crystal & space group & case & theory & remark & result & experiment \\
\hline
cubic BaTiO3 & Pm-3m & - & PBEsol & without LO-TO splitting & highest-frequency Γ mode without LO–TO splitting 467 1/cm & BaTiO3 (tetragonal perovskite, P4mm): highest zone-centre phonon 520 cm⁻¹ (powder, 300 K, Raman spectroscopy) \\
tetragonal ordered Hf$_{0.5}$Zr$_{0.5}$O$_2$ & P$\bar{4}$m2, tetragonal & uniaxial strain ε = +0.8% along [001] & SevenNet-0 (machine-learned potential) & - & average volume per atom 11.6 A^3/atom & - \\
hexagonal LuPdIn & P$\bar{6}$2m, hexagonal & biaxial ε$_∥$ = +2%, (0001) plane & r²SCAN+SOC & - & density of states within about 0.2 eV of the Fermi energy 0.599 states/eV per atom & - \\
Sn4AsF4Cl & Cm & - & vdW-DF2 & - & E$_{form}$ -1.68 eV/atom & - \\
hexagonal InS & P6$_3$/mmc, hexagonal & - & PBE0 & - & calculated E$_{gap}$ 2.21 eV & InS (β, orthorhombic, Pnnm): band gap 2.07 eV (indirect) \\
hexagonal NbP & P$\bar{6}$m2, hexagonal & - & r²SCAN & - & lowest q = 0 optical phonon frequency ν$_{opt}$ (minus sign if imaginary) 312.1 1/cm & - \\
orthorhombic ordered Zr$_{0.25}$Ti$_{0.75}$N & Imma, orthorhombic & - & PET-OMAD-S (machine-learned potential) & - & average volume per atom 10.0 A^3/atom & - \\
rhombohedral ordered Mg$_{0.6}$Zn$_{0.4}$O & R$\bar{3}$m, rhombohedral & biaxial ε$_∥$ = -4.5%, (0001) plane & B3LYP+D3(BJ)-ATM & - & calculated lowest direct band-gap energy E$_{dir}$ 4.594 eV & - \\
orthorhombic ordered Zr$_{0.5}$Ti$_{0.5}$O$_2$ & Cmmm, orthorhombic & (001) in-plane biaxial strain of +1%, no out-of-plane cell relaxation & rigid-ion Morse (force field) & - & strain energy per atom 3.998 meV per atom; average in-plane stress (tensile positive) 5.374 GPa & - \\
BiSbS$_3$ & - & freestanding sheet, in-plane uniaxial ε = -0.75%, ⊥ shortest lattice translation & PBE & - & strain energy per atom 0.346 meV per atom; 2D uniaxial stress σ (positive in tension) -0.527 N/m & - \\
Na2BiPO6 & R-3 & - & MACE-MPA-0 (machine-learned potential) & - & isotropic shear modulus μ (Hill approximation) 34.72 GPa; E$_{Hill}$ 90.38 GPa; Poisson's ratio (Voigt–Reuss–Hill average) 0.301; isotropic aggregate V$_P$ 4.728 km s⁻¹; polycrystalline shear wave velocity 2.521 km s⁻¹; Debye characteristic temperature from elastic data 370.3 K & - \\
orthorhombic Ti$_2$SiGeO$_8$ & Immm, orthorhombic & (001) in-plane biaxial strain of +1.5%, no out-of-plane cell relaxation & LDA & - & calculated E$_{gap}$ 1.04 eV & - \\